First-principles data

At the r²SCAN+rVV10 level, scheelite ThGeO4 shows a volume of 12.7 Å³ per atom. As measured, ThGeO4 (I41/amd) has a volume of 14.24 Å³/atom (diffraction).
According to r²SCAN+D4, Pt3SiC32S16F48 (space group P-1) has a volume of 14.4 Å³ per atom.
At the r²SCAN+rVV10 level, In2Se3 (space group #8) (spin polarisation off) shows a calculated least direct gap of 1.22 eV. In experiments on In2Se3 (phase not stated), the smallest direct gap is 1.42 eV (direct).
At the r2SCAN level, Ni21W2B6 (space group #225) shows a density of 9.86 g/cm³, an energy above competing phases of -3 meV/atom, a cohesive energy of 5.42 eV/atom and a states at Fermi level of 0.53 per eV per atom.
According to HSE06, HgCs2GeTe4 (space group #121) has a calculated least direct gap of 1.45 eV and a calculated band gap with spin-orbit coupling of 0.78 eV.
According to r2SCAN, Ca3Pd7Si4 (space group C2/m) has a bulk modulus of 113 GPa.
According to r²SCAN+D4, the (0001) surface of PtTe (space group R-3m) has a work function of 4.72 eV.
At the r2SCAN level, a (102) slab of WO3 (space group #14) shows a surface energy of 0.53 J/m².